Computed values

Task: estimate the DFT (PBEsol) result for ordered AlSb$_{0.25}$As$_{0.75}$ in Pmm2, orthorhombic.
Answer: compression modulus 66 GPa

Q: What does DFT (PBE) give for ZrSiH$_3$ in Cmcm, orthorhombic?
A: The mass density is 4.157 g cm⁻³, the average nearest-neighbor distance ⟨d$_{NN}$⟩ is 1.866 Å, the lattice parameter a is 3.548 Å, the lattice parameter b is 10.14 Å, the unit-cell edge length c is 5.430 Å and the average of the 2 shortest interatomic distances from the Si site is 1.785 Å.

Q: What does HSEsol give for NaBiTi2O6 in P4mm (at 4 GPa)?
A: The calculated direct gap E$_g$,dir is 3.983 eV.
Experimentally, NaBiTi2O6 (alloy, R3c) at ambient pressure has a band gap of 3.26 eV (diffuse reflectance).

Task: estimate the DFT (PBEsol) result for Ga3Al3Sb2N4 in Cm (remark: doubtful: the gap is so narrow that the bands may be crossed or inverted).
Answer: calculated direct gap E$_g$,dir 0.963 eV